First-principles data

| Compound | Symmetry | System | Method | Average volume per atom [Å³ per atom] | expt. |
|---|---|---|---|---|---|
| rock-salt TiC | Fm-3m | +0.5% uniaxial strain along [110] | HSE06 | 10.0 | unstrained TiC (Fm-3m): volume 10.13 Å³/atom (diffraction) |
| monoclinic MgGeP$_2$O$_8$ | C2/m, No. 12 | +2% uniaxial strain parallel to [001] | GGA-PBEsol | 10.7 | - |
| trigonal GaAlNAs | P3m1, No. 156 | at 9 gigapascals | GGA-PBEsol | 15.2 | - |
| orthorhombic BaSrIr$_2$Ge$_6$ | Amm2, No. 38 | - | HSE06 | 20.6 | - |
| A15 Nb$_3$In | - | (110) in-plane biaxial strain of -0.5% | LDA | 17.9 | unstrained Nb3In (Pm-3n): volume 18.64 Å³/atom (diffraction) |
| MgBiS2Br | C2/m | - | MS-B86bl | 25.0 | - |
| rhombohedral Cd$_7$S$_2$Se$_2$Te$_3$ | R3m, No. 160 | - | PET-OMat-S+D3(BJ) (machine-learned potential) | 30.1 | - |
| La2PtPd | Fm-3m | - | r²SCAN | 24.5 | - |